Simulation summary

| Compound | Symmetry | Case | Theory | Volume [Å3/atom] | measured |
|---|---|---|---|---|---|
| HfMoC2 | P-4m2 | - | DFT (PBEsol) | 13.9 | - |
| KNa2Sb | Fm-3m | at 1.5 GPa | PET-MAD-S 1.6 (machine-learned potential) | 26.7 | - |
| tetragonal yttrium dicarbide | - | - | SevenNet-0 (machine-learned potential) | 14.1 | volume 13.95 Å³/atom (diffraction) |
| face-centered cubic platinum | - | - | BLYP | 16.7 | volume 15.08 Å³/atom (diffraction) |
| ordered CdS0.75Se0.25 | P-43m | - | Stillinger-Weber (force field) | 25.5 | - |
| AlBAs2 | P-4m2 | [100] axis strained uniaxially by +1% | optB88-vdW | 18.8 | - |
| CuAu-ordered Al0.5Ga0.5As | - | - | DFT (PBEsol) | 22.8 | - |
| cubic boron nitride | - | [110] axis strained uniaxially by -2% | non-SCC DFTB (tight binding) | 6.2 | unstrained BN (F-43m): volume 5.91 Å³/atom (diffraction) |